Computed values

Task: estimate the HSE06@PBE result for orthorhombic tritantalum pentanitride(0 0 1) (10.2 Å thick).
Answer: computed band gap 2.4 eV

Task: estimate the DFT (LDA) result for ZrGa2-type TiAl₂(0 1 0) (6.0 Å thick).
Answer: surface energy 1.8 J/m²

Task: estimate the SevenNet-l3i5 (machine-learned potential) result for a neutral Mg self-interstitial in BaSrMgTeO₆ (F4̄3m) (40-atom supercell, elemental reference states).
Answer: formation energy 2.6 eV

Measurements on HfSiO4 (amorphous) find a band gap of 6.0 eV.
Q: What does HSE06@PBE give for hafnium orthosilicate (Cmmm)?
A: The computed band gap is 3.7 eV.

Q: What does PET-OMat-S (machine-learned potential) give for TaNb₃PN₃ (Pm)?
A: The transverse speed of sound in a polycrystal is 4.180 km/s and the elastic Debye temperature is 598.0 K.

Task: estimate the DFT (LDA) result for a nanosheet of HfZr₂Se₆ (C2/m) (1L nanosheet).
Answer: ionization potential 5.6 eV

Task: estimate the DFT-PBE result for ZrTaWMoAl₁₂ (Pmm2).
Answer: density of states within about 0.4 eV of the Fermi level 0.313 states/eV per atom

Q: What does DFT-PBEsol give for ordered Mg₀.₅Cd₀.₅ (Amm2) (remark: doubtful: the cell and its end members may not have kept one structure)?
A: The energy of mixing from Cd and Mg in the P63/mmc structure is -99.75 meV/atom.

Task: estimate the DFT-PBEsol result for a neutral Al vacancy defect (site 4 of 4) in ordered In₀.₂Al₀.₈Sb (P1) (supercell of 30 atoms) (remark: doubtful).
Answer: net spin moment of the cell 0.004 μB and largest spin moment on one atom 0.000 μB

Q: What does PET-MAD-S 1.6+D3(BJ) (machine-learned potential) give for ordered WS₀.₅Se₁.₅ (C2/m)?
A: The volume is 20 Å³ per atom.

Q: What does DFT (r2SCAN) give for C substituting for B (site 1 of 2) in GaB₂As₃ (P3m1) (on 1 of 8 sublattice sites) (remark: doubtful: the moment doesn't fit the electron count, so bands are partly filled on this k-mesh)?
A: The computed gap between filled and empty levels is 0.000 eV.

Experiment gives bulk BAs (F-43m) a smallest direct gap of 4.12 eV (298 K, ellipsometry).
Q: What does hybrid DFT (HSE06) give for a sheet of BAs (P63/mmc) (2 layers)?
A: The computed smallest direct gap is 0.614 eV.

When undoped AgHgAsS3 (Cc) is measured, the optical gap is 1.9 eV (at an unstated temperature).
Q: What does DFT-PBEsol give for Li substituting for Hg in AgHgAsS₃ (Cc) (dopant: Li, 16.7%)?
A: The computed widest gap near the Fermi level is 1.083 eV and the computed gap between filled and empty levels is 0.000 eV.

Task: estimate the PBE+D3(BJ) result for a neutral Te-on-Ga antisite (site 2 of 4) in Ga4TeSe2S (P3m1) (32-atom cell, from the pure elements) (remark: doubtful).
Answer: formation energy 2.4 eV

Task: estimate the DFT-PBE result for a neutral As vacancy defect in cubic aluminium arsenide (supercell of 54 atoms).
Answer: mean outward shift of the defect site's first shell of neighbours -0.196 Å and largest shift of a host atom 0.196 Å

Task: estimate the PBE+D3 result for Li₂H₂SO₅ (P2₁).
Answer: computed band gap 5.7 eV

Task: estimate the DFT-PBE result for InGaAlAs₃ (Imm2).
Answer: lowest optical phonon at the zone centre (negative if imaginary) 57.43 cm⁻¹

Q: What does DFT-PBE give for Ta₂BP(112̄0) (R3̄m) (10.0 Å thick)?
A: The density of states within about 0.2 eV of the Fermi level is 0.370 states/eV per atom.

Q: What does DFT-PBE give for Cd substituting for Al (site 1 of 2) in InGa₃Al₂N₆ (P3m1) (on 1 of 6 sublattice sites) (remark: doubtful: the moment doesn't fit the electron count, so bands are partly filled on this k-mesh)?
A: The net spin moment of the cell is 0.672 μB and the largest spin moment on one atom is 0.038 μB.

Measurements on CO2 (Pa-3) find a volume of 14.82 Å³/atom (150 K, diffraction).
Q: What does MACE-MPA-0 (machine-learned potential) give for α-cristobalite-like CO2 (P41212)?
A: The volume is 8 Å³ per atom.

Q: What does PBE+D3(BJ) give for a nanosheet of HfSnSe₄ (C2/m) (2 monolayers)?
A: The mean electron effective mass is 0.46 electron masses.

Q: What does DFT-PBEsol give for caesium hexafluorogermanate(1 1 0) (Fm3̄m) (6.5 Å thick)?
A: The ionization potential is 8.0 eV.

Q: What does DFT-PBE give for WMoTe4 (Pmn21)?
A: The density of states within about 0.4 eV of the Fermi level is 0.327 states/eV per atom.

Task: estimate the DFT-PBE result for NiCuAl2 (P4/mmm).
Answer: volume 13 Å³ per atom